Calculated properties

With SevenNet-0 (machine-learned potential), we obtain for Ba4LiAg3Cu4As8 (I-42m) an aggregate shear-wave velocity VS of 1.734 km s⁻¹ and a Debye temperature from elastic wave velocities of 208.2 K. Calculations on Sb substituting for Ni in 2H-BaNiO3 (P63/mmc) (1 in 12) with PBEsol+U yield a total spin moment per cell of 0.991 Bohr magnetons and a largest atomic spin magnetic moment of 0.831 Bohr magnetons. With WC, we obtain for a film with its surfaces parallel to the (100) planes of Pd₄AgSn (about 8 Å thick (on the ordered crystal's own axes), with Au for the outermost Pd) (remark: doubtful) an electronic density of states near the Fermi level (within about 0.2 eV) of 0.345 states/eV per atom. With HISS, we obtain for TiAu₈ (I4/mmm, tetragonal) an electronic density of states near the Fermi level (within about 0.4 eV) of 0.444 states/eV per atom. With r²SCAN, we obtain for the (100) surface of stannite Cu2HgGeTe4 (I-42m) (15.3 Å film) a surface energy σ of 0.47 J/m². With r²SCAN, we obtain for a Ca₂Cu₂Ga(100) slab (Immm, orthorhombic) (4.2 Å film) a surface energy σ of 0.91 J/m². With PET-MAD-S 1.6 (machine-learned potential), we obtain for the neutral point defect Ti_Nb in TiNbC₂ (P4/mmm, tetragonal) (32-atom cell, from the pure elements) an E_form of -0.73 eV. Calculations on NdCrO4 (I41/amd) with GGA-PBEsol yield an electronic density of states near the Fermi level (within about 0.4 eV) of 1.259 states/eV per atom, a degree of spin polarisation around EF of 98.02 % and a largest atomic spin magnetic moment of 2.927 Bohr magnetons. In the lab, it shows an ordered moment of 0.66 μB (for Cr, 2 K, powder neutron diffraction). With GGA-PBEsol, we obtain for Cs₂TlMnCl₆ (Fm-3m, cubic) a unit cell dimension a of 10.56 angstrom, a theoretical density of 4.158 g cm⁻³, a mean nearest-neighbour distance of 2.701 angstrom and a shortest interatomic contact of 2.373 angstrom. With HSE, we obtain for Co2Ni2InSnSb2 (Pmm2) a bulk elastic modulus of 129 GPa. With r²SCAN, we obtain for a neutral S vacancy (site 3 of 3) in WSn3S5Se3 (Cm) (24-atom cell) an average displacement of first-nearest-neighbor atoms away from the defect site of 0.038 angstrom and a largest displacement magnitude among host-lattice atoms of 0.216 angstrom. Calculations on the neutral point defect Au_Mg in MgAu₂Bi (P4/mmm, tetragonal) (32-atom cell) with r2SCAN+SOC yield an electronic density of states near the Fermi level (within about 0.4 eV) of 0.335 states/eV per atom. Calculations on an ultrathin sheet of GeTiSe₃ (R-3, rhombohedral) (1 layer) with r2SCAN+rVV10 (remark: doubtful: the cells may differ in a second way, such as a distortion that only some of them made, so their differences needn't come from the stated change) yield a cleavage energy of 0.33 J/m². Calculations on a CaVB₄(11-20) slab (P6/mmm, hexagonal) (6.1 Å film) with r²SCAN yield a mean nearest-neighbour distance of 1.992 angstrom, a film thickness measured between the outermost atomic centers of 5.601 angstrom and a shortest interatomic contact of 1.679 angstrom. Calculations on a trirutile-type MgBi₂O₆(001) slab (4.9 Å film) with GW (G₀W₀@r2SCAN) yield a calculated direct band gap of 3.694 eV. In experiments on bulk MgBi2O6 (trirutile, P42/mnm), the band gap is 1.66 eV (powder, UV-Vis diffuse reflectance). Calculations on SrCo2Ga2 (I4/mmm) with LDA yield a calculated bandgap of 0.00 eV. With r2SCAN+D3(BJ)-ATM, we obtain for a TaW₂Mo(110) slab (P4mm, tetragonal) (4.5 Å film) a WF of 4.56 eV. With rev-vdW-DF2, we obtain for a SrZn₂Sn₂(100) slab (P2₁/m, monoclinic) (14.0 Å film) a calculated bandgap of 0.00 eV. Calculations on the (100) surface of MgTe (P42/mnm) (15.5 Å film) with revTPSS yield a VBM depth below vacuum of 6.17 eV. Calculations on the point defect As_S in 2H-niobium(IV) sulfide (P6₃/mmc, hexagonal) (1 in 16) with optB88-vdW (remark: doubtful: it includes the strain energy of another functional's geometry) yield a substitution energy E_sub of 2.10 eV. With HSE, we obtain for ordered Pd₃Al₀.₅In₀.₅ (Fm-3m, cubic) a calculated bandgap of 0.00 eV. With SevenNet-0 (machine-learned potential), we obtain for the point defect Ga_In in Zr₆AgIn (Pm-3, cubic) (1 in 4) a substitution energy E_sub of -0.44 eV. With GGA-PBEsol, we obtain for the point defect Cr_Li in dilithium oxide (Fm-3m, cubic) (1 in 32) a substitution energy E_sub of 4.34 eV. With HSE, we obtain for the (11-20) surface of NaYTl2Cl6 (R-3) (11.3 Å film) an EA of 2.78 eV. With HISS, we obtain for Ca₃Pd₂As₄ (C2/m, monoclinic) (remark: doubtful) an electronic density of states near the Fermi level (within about 0.4 eV) of 0.255 states/eV per atom. Calculations on UCuBi₂ (P4/nmm, tetragonal) with mTASK (remark: not the ground state) yield a net magnetization of 0.68 μB/atom. Calculations on a BaAgSi(100) slab (Immm, orthorhombic) (6.7 Å film) with HSE yield a WF of 3.20 eV. Calculations on ThPtAl (P-62m, hexagonal) with GGA-PBEsol yield a ΔHf of -1.07 eV/atom. With HISS, we obtain for the (100) surface of LaIrRhAs2 (P4/nmm) (8.6 Å film) a WF of 4.12 eV. With HSE, we obtain for a metallic silver(311) slab (Fm-3m, cubic) (12.2 Å film) (remark: doubtful: it includes the strain energy of another functional's geometry) a surface energy σ of 0.90 J/m². In the lab, Ag (Fm-3m) shows a mean surface energy of 1.14 J/m² (crystal-vapour). With HSE, we obtain for a TiW₂NbO₈(100) slab (Cmmm, orthorhombic) (10.1 Å film) a calculated bandgap of 0.00 eV. Calculations on MnNiCo6B4 (Amm2) with mBEEF (remark: doubtful: it includes the strain energy of another functional's geometry) yield an excess enthalpy over a mechanical mixture of Fmm2 MnCo₃B₂ and Fmm2 NiCo₃B₂ of 13.57 meV per atom.